According to r2SCAN+rVV10, RbCuF6 (R-3, rhombohedral) (constrained to the RbAuF6 lattice) has a calculated smallest direct gap of 1.126 eV. At the AM05 level, Y2S2Te (I4/mmm, tetragonal) (constrained to the Bi2S2Te lattice) shows a calculated smallest direct gap of 0.552 eV. At the HSE06@PBE level, ordered Ga0.5Al1.5BN3 (P3m1, trigonal) (10 GPa) shows a calculated smallest direct gap of 5.339 eV. According to HSE06, Ba2ScAl3O8 (P3, trigonal) has a calculated smallest direct gap of 5.435 eV. At the HSE06 level, Sr2PdO3 (Immm, orthorhombic) shows a calculated smallest direct gap of 2.266 eV. At the HSE06+D3 level, SeO2Cl2 (Fdd2, orthorhombic) (4 GPa) shows a calculated smallest direct gap of 4.300 eV. According to WC, Mg2Pb5S5Se2 (Cm, monoclinic) (-3% [010] uniaxial strain) has a calculated smallest direct gap of 0.777 eV. At the HSE06+D3 level, C4H8N2O2Te (P-1, triclinic) shows a calculated smallest direct gap of 3.054 eV and a hole mass (harmonic mean over directions) of 2.272 m_e. According to PBEsol, ordered Cd0.25Zn0.75O (P-4m2, tetragonal) has a calculated smallest direct gap of 0.172 eV. As measured, Cd0.25Zn0.75O (alloy, P63mc) has a band gap of 2.46 eV (film, near-band-edge luminescence). At the HSE06 level, CoCu3C6N6 (P-31m) shows a calculated smallest direct gap of 4.313 eV. According to HSE12, PdTeO3 (P21/m, monoclinic) (+2% biaxial strain in (001), no Poisson relaxation) has a calculated smallest direct gap of 3.123 eV and a median energy of the optical transitions of 7.824 eV. At the DD-RSH-CAM level, C2H6Hg (P21/c, monoclinic) shows a calculated smallest direct gap of 6.978 eV. At the CAM-B3LYP level, ordered Cs0.25K0.75Cl2F (I4/mmm, tetragonal) shows a calculated smallest direct gap of 7.506 eV. At the LDA level, Sc2CuAlO5 (P3m1, trigonal) (constrained to the Sc2CuGaO5 lattice) (remark: doubtful: the gap is so narrow that the bands may be crossed or inverted) shows a calculated smallest direct gap of 0.088 eV. According to LDA, Pb4GeSe3Te2 (R-3m) (on the lattice of Pb4SnSe3Te2) has a calculated smallest direct gap of 0.355 eV. At the HSE06+D3 level, C10H10F6ClN2P (C2/m) (+1.5% shear strain between [100] and [010]) (remark: doubtful: the differences between the cells may be largely numerical noise or rounding) shows a calculated smallest direct gap of 5.472 eV.